Computed values

FeAlB2O6 (#148)
functional: r2SCAN+U
net magnetization: 0.00 μ_B/atom

half-Heusler MnPdSb (F-43m)
functional: PBE
volume per atom: 20.1 Å^3/atom
experimental value: volume 20.16 Å³/atom (diffraction)

MnLiF3 (#33)
functional: PBE
theoretical direct band gap: 2.79 eV

NaBeF3 (sodium trifluoroberyllate) (#198)
functional: HSE06
theoretical band gap: 9.11 eV

RbRa2Nb3O10 (Cm)
functional: HSE06
formation energy from the elements: -2.77 eV/atom

CdZr3 (#221)
functional: r2SCAN+rVV10
volume per atom: 21.8 Å^3/atom

Al(OH)3 (aluminum hydroxide) (#167)
functional: r2SCAN+rVV10
volume per atom: 7.3 Å^3/atom
experimental value: Al(OH)3 (P21/c): volume 7.39 Å³/atom (diffraction)

Sb2TeSe2 (#6)
functional: HSE06, on r2SCAN+rVV10's cells
HSE06 bandgap pressure coefficient dE_g/dP: -76.9 meV per GPa

MnCs2Cl5 (#123), double counting: following, kelvin: 600
functional: PBEsol+DMFT at 600 K, paramagnetic
DMFT band gap in the paramagnetic phase: 0.5 eV
largest persistent on-site moment along one axis in the paramagnetic DMFT solution: 4.1 μB
largest equal-time local moment along one axis in DMFT: 4.16 μB

FeCoNi2 (I-4)
functional: r2SCAN
ρ_calc: 8.80 g cm⁻³
signed distance to the hull of all other phases (positive above): 99 meV atom⁻¹
energy of cohesion: 4.70 eV/atom
DOS at EF: 0.71 per eV per atom

FeLaN2 (#152)
functional: r2SCAN linear response, Monte Carlo
Néel temperature from linear-response theory: 1623 K

LiClO4·H2O (#15)
functional: r2SCAN
formation energy from the elements: -0.80 eV/atom
experimental value: LiClO4(H2O) (phase not stated): formation enthalpy -697.1 kJ/mol (298 K)

WBaRa2O6 (#87)
functional: HSE06
theoretical band gap: 4.05 eV

BiAuK2Cs2 (#31)
functional: r2SCAN+rVV10
rigidity modulus: 7.4 GPa
Young's modulus: 18.4 GPa

GaMo2V3C4 (#187)
functional: r2SCAN
formation energy from the elements: -0.37 eV/atom

NiTi2S4 (C2/m)
functional: PBE
largest local moment: 0.22 μB
magnetic polarization J: 0.00 T
magnitude of the spin polarisation P at the Fermi energy: 0.0 %
energy gain of the FM state over the most stable alternative spin configuration: -2 meV per magnetic atom

Mg2Be3Si (P63/mmc)
functional: r2SCAN
net magnetization: 0.00 μ_B/atom

KAgF4 (potassium tetrafluoroargentate(III)) (#140)
functional: r2SCAN
theoretical direct band gap: 2.28 eV

AlTlO2 (#227)
functional: PBE
net magnetization: 0.00 μ_B/atom

β-hafnium molybdate (#15)
functional: r2SCANh
net magnetization: 0.00 μ_B/atom

FeK2IO6 (#166)
functional: r2SCAN+U
volume per atom: 13.4 Å^3/atom

WTl4O5 (#7)
functional: r2SCAN
volume per atom: 25.4 Å^3/atom

NiHf6Sb2 (#189)
functional: r2SCAN
rigidity modulus: 77.6 GPa
Young's modulus: 195 GPa

HgPb2Cl6 (#189)
functional: r2SCAN+rVV10
ρ_calc: 6.50 g cm⁻³
energy of cohesion: 2.83 eV/atom